Simulation summary

rVV10 predicts that WSeTe (#8) (+1.6% biaxial strain in (001), no Poisson relaxation) has a harmonic mean of the directional hole effective masses of 1.192 m₀, a strain energy of 4.017 meV atom⁻¹ and an average of the two in-plane principal stresses (tension taken as positive) of 1.590 GPa. HSE06@PBE gives In5Ga3Se8 (P3m1) (+3.6% shear strain between [0001] and [1-100]) a calculated VBM–CBM gap of 1.00 eV. rev-vdW-DF2 predicts that PbSi3C2Ge2 (P3m1) (at 6 GPa) has a cell length a of 3.134 Å, a cell length c of 14.64 Å, a density ρ of 6.145 g/cm^3, an average nearest-neighbor distance ⟨d$_{NN}$⟩ of 2.137 Å, a minimum first-shell coordination distance d$_{min}$ of Pb of 2.416 Å and a distance from Pb to its farthest first-shell neighbor of 2.416 Å. PET-OMat-S (machine-learned potential) predicts that Al4HfZrC5 (R3m) has a ΔE$_f$ of -0.44 eV/atom. Experiment gives PbO (P4/nmm) a = 3.975, c = 5.023 Å (red, tetragonal, 300 K) and a density of 9.3 g/cm³ (litharge (tetragonal)). rev-vdW-DF2 gives tetragonal lead(II) oxide a cell length a of 4.033 Å, a cell length c of 5.040 Å, a density ρ of 9.045 g/cm^3 and an average nearest-neighbor distance ⟨d$_{NN}$⟩ of 2.341 Å. hybrid DFT (HSE06) gives Hf$_2$ZrSe$_6$ (#162) a calculated VBM–CBM gap of 0.84 eV. Experimentally, LuTaO4 (P2/c) has a volume of 11.92 Å³/atom (diffraction). MACE-MPA-0+D3(BJ) (machine-learned potential) predicts that LuTaO$_4$ (lutetium tantalate) (#65) has a cell volume per atom of 12.8 A^3/atom. DFT-PBEsol predicts that ordered Ta$_{0.5}$Nb$_{0.5}$C (#166) (remark: without LO-TO splitting) has an ω$_{max}$(Γ) of 672 cm^-1.